cubic Cs2SrCdCl6 (cesium strontium cadmium chloride) in Fm-3m
functional: GGA-PBEsol
remark: without LO-TO splitting
highest zone-center phonon: 282 cm⁻¹

rutile RuO2
functional: GGA-PBEsol
resistivity from phonons at 300 K (in the basal plane): 38.70 μΩ cm
resistivity from phonons at 300 K (along c): 40.36 μΩ cm
electron-phonon coupling constant λ: 0.904
electrons' mean free path at 300 K: 4.350 nm
measured: resistivity = 50 μΩ cm, resistivity = 36 μΩ cm (along c, 295 K, AC four-probe)

monoclinic MgPbSn4Se3S3 in P2/m
functional: vdW-DF2
formation energy: -0.68 eV per atom

Zr2Ti3WC6 in P4/mmm
functional: PET-MAD-S 1.6 (machine-learned potential)
remark: without LO-TO splitting
highest zone-center phonon: 679 cm⁻¹

ZrSn2S3Se3 in P3m1, +0.5% biaxial strain in the (0001) plane
functional: HSE06+D3(BJ)
remark: without LO-TO splitting
highest zone-center phonon: 344 cm⁻¹

tetragonal intermetallic Au2AgPdIn2 in P-4m2
functional: PET-OMat-S (machine-learned potential)
remark: without LO-TO splitting
highest zone-center phonon: 152 cm⁻¹

rhombohedral InAl3P2Sb2 in R3m
functional: optB88-vdW
remark: without LO-TO splitting
highest zone-center phonon: 418 cm⁻¹

monoclinic La2CrMoO8 (lanthanum chromium molybdenum oxide) in C2, +3% axial strain in the [001] direction
functional: SevenNet-0 (machine-learned potential)
lowest optical phonon at the zone centre (negative if imaginary): 57.87 cm⁻¹

monoclinic Si2S3O in C2
functional: r²SCAN
mean distance from S to its 2 nearest neighbours: 2.129 Å
mean distance from O to its 2 nearest neighbours: 1.640 Å

BiSbAlS4Br in Cm, -0.8% biaxial strain in the (001) plane
functional: LDA
energy relative to the unstrained cell: 0.924 meV/atom
mean in-plane stress, positive in tension: -0.787 GPa

CaAgCuSi2 in I-4m2, at 6 GPa
functional: HISS
volume: 16.7 Å³ per atom

Ni2S in Cmcm
functional: optB86b-vdW
density of states within about 0.2 eV of the Fermi level: 1.000 states/eV per atom